Computed values

formula	space group	system	theory	remark	result	expt.
orthorhombic Ti-Pt-In-Bi compound Ti₂Pt₂InBi	Fdd2	Au_Pt, 1 in 8	r2SCAN meta-GGA	-	computed widest gap near the Fermi level 0.517 eV; computed gap between filled and empty levels 0.114 eV	-
SSeSnZn	-	Cd_Zn in a sheet, 1 in 9	DFT (PBEsol)	-	computed widest gap near the Fermi level 1.608 eV; computed gap between filled and empty levels 1.608 eV	-
monoclinic magnesium manganese oxide (MgMnO₂)	C2/m	-	SOGGA11	-	computed widest gap near the Fermi level 1.192 eV; computed gap between filled and empty levels 1.192 eV	-
In7GaTe4Se4	Pm	S substituting for Se (site 2 of 4), 25% S	r²SCAN+D3(BJ)	-	computed widest gap near the Fermi level 0.507 eV; computed gap between filled and empty levels 0.507 eV	-
BeH2O2	P212121	As substituting for O (site 2 of 2), 1 in 16	AM05	doubtful	computed widest gap near the Fermi level 2.169 eV	-
monoclinic Ca₂GeS₄	P2₁	Se_S (site 3 of 4), 1 in 16	HSE06 hybrid DFT	-	computed widest gap near the Fermi level 3.388 eV; computed gap between filled and empty levels 3.388 eV	-
chalcopyrite CuGaSe2	I-42d	As substituting for Ga, 1 in 8	HSE06 hybrid DFT	-	computed widest gap near the Fermi level 1.121 eV; computed gap between filled and empty levels 1.121 eV	undoped CuGaSe2 (I-42d): band gap 1.68 eV (bulk)
rhombohedral indium aluminum oxide (InAlO₃)	R3	V_Al[0] (site 1 of 2), 40-atom cell	DD-RSH-CAM	doubtful	computed widest gap near the Fermi level 3.268 eV	-
Cd6SSe4Te	P1	-	HSE06 hybrid DFT	-	computed widest gap near the Fermi level 1.498 eV; computed gap between filled and empty levels 1.498 eV	-
Ga2TeSe	P3m1	neutral Ga vacancy (site 6 of 6), 36-atom cell	HSE06+D3(BJ)	-	computed widest gap near the Fermi level 0.394 eV; computed gap between filled and empty levels 0.000 eV	GaTe0.5Se0.5 (alloy, monoclinic, C2/m): band gap 1.8 eV (nanostructure, photoluminescence)
monoclinic zirconium selenide (ZrSe₃)	P2₁/m	Cr_Se (site 1 of 3), 1 in 24	LC-ωPBE	doubtful: the run may have ended in a false, metastable or unconverged electronic or spin state	computed widest gap near the Fermi level 0.590 eV; computed gap between filled and empty levels 0.000 eV; net spin moment of the cell 4 μB	undoped ZrSe3 (ZrSe3 type, P21/m): optical gap 1.25 eV
triclinic copper zinc indium sulfide (CuZn₃InS₅)	P1	-	HSE06 hybrid DFT	-	computed widest gap near the Fermi level 2.232 eV; computed gap between filled and empty levels 2.232 eV	-
orthorhombic Ga₂GeO₅	Pnnm	-	CAM-B3LYP	-	computed widest gap near the Fermi level 7.634 eV; computed gap between filled and empty levels 7.634 eV	-
HgB4O7	Pmn21	-	HSE06 hybrid DFT	-	computed widest gap near the Fermi level 4.221 eV; computed gap between filled and empty levels 3.557 eV	-
monoclinic BaBr₂H	P2/m	K_Ba (10-fold site), 1 in 8	HSE06 hybrid DFT	-	computed widest gap near the Fermi level 5.747 eV; computed gap between filled and empty levels 0.000 eV	-
hexagonal rubidium mercury sulfide (Rb₆HgS₄)	P6₃mc	-	HSE06 hybrid DFT	-	computed widest gap near the Fermi level 2.509 eV; computed gap between filled and empty levels 2.509 eV	-
monoclinic calcium lanthanum silver selenide (CaLaAgSe₃)	P2₁/m	-	r2SCAN meta-GGA	-	computed widest gap near the Fermi level 1.199 eV; computed gap between filled and empty levels 1.199 eV	-
cinnabar (HgS)	P3₂21	-	HSE06 hybrid DFT	-	computed widest gap near the Fermi level 2.217 eV; computed gap between filled and empty levels 2.217 eV	band gap 2.1 eV (red HgS)
Sc2InN3	P4/mmm	Se substituting for N (next to 1 In and 5 Sc), 1 in 24	rMS-RPBEl	-	computed widest gap near the Fermi level 0.323 eV; computed gap between filled and empty levels 0.000 eV	-
shcherbinaite (O₅V₂)	-	Mn_V, 1 in 8	PBE0	doubtful	computed widest gap near the Fermi level 3.600 eV	undoped O5V2 (orthorhombic layered (Pmmn)): optical gap 2.3 eV (single crystal, 300 K, transmission EELS)
trigonal strontium calcium germanide (SrCaGe)	P31m	-	HSE06 hybrid DFT	-	computed widest gap near the Fermi level 0.220 eV; computed gap between filled and empty levels 0.220 eV	-
Mg2Cd2S3Se	P3m1	Cl substituting for S (site 2 of 3), 1 in 12	HSE06 hybrid DFT	-	computed widest gap near the Fermi level 2.127 eV; computed gap between filled and empty levels 0.000 eV	-
alpha-CdP₂	-	-	DD-PBE0	-	computed widest gap near the Fermi level 2.018 eV; computed gap between filled and empty levels 2.018 eV	CdP2 (phase not stated): band gap 1.93 eV (approximate)
monoclinic In₅P₃Sb₂	C2	V_In[0] (site 3 of 3), 40-atom cell	r2SCAN meta-GGA	-	computed widest gap near the Fermi level 0.508 eV; computed gap between filled and empty levels 0.000 eV	-
monoclinic BrCl₂Cs₄H	P2/m	V_Cs[0] (next to 1 Br, 3 Cl and 2 H), 32-atom cell	DFT (PBEsol)	-	computed widest gap near the Fermi level 3.425 eV; computed gap between filled and empty levels 0.000 eV	-
triclinic Ca₅Ge₃O₁₁	P1̄	Sn_Ge (site 2 of 3), 1 in 6	r2SCAN meta-GGA	-	computed widest gap near the Fermi level 3.738 eV; computed gap between filled and empty levels 3.738 eV	-
orthorhombic rubidium mercury indium telluride (RbHg₂InTe₄)	I222	-	HSE06 hybrid DFT	-	computed widest gap near the Fermi level 2.023 eV; computed gap between filled and empty levels 2.023 eV	-
triclinic ClCuIn₂Se₃	P1	Pb_In (site 1 of 2), 1 in 10	r²SCAN+rVV10	-	computed widest gap near the Fermi level 0.913 eV; computed gap between filled and empty levels 0.000 eV	-
monoclinic Cl₂F₂KMn	C2/m	V_K[0], 24-atom cell	r2SCAN meta-GGA	not the ground state	computed widest gap near the Fermi level 0.981 eV; computed gap between filled and empty levels 0.000 eV	-
hexagonal HgO	-	-	DD-RSH-CAM	-	computed widest gap near the Fermi level 3.207 eV; computed gap between filled and empty levels 3.207 eV	HgO (Pnma): band gap 1.9 eV (powder)
monoclinic Cd₃MgSSe₃	Cm	Ga_Mg, 1 in 4	DFT-LDA	-	computed widest gap near the Fermi level 0.514 eV; computed gap between filled and empty levels 0.000 eV	-
rhombohedral sodium cadmium tin chloride (Na₂CdSnCl₆)	R3	Cd_Na[0] (site 2 of 2), 30-atom cell	DD-RSH-CAM	-	computed widest gap near the Fermi level 2.218 eV; computed gap between filled and empty levels 2.193 eV; net spin moment of the cell 1 μB; largest spin moment on one atom 0.386 μB	-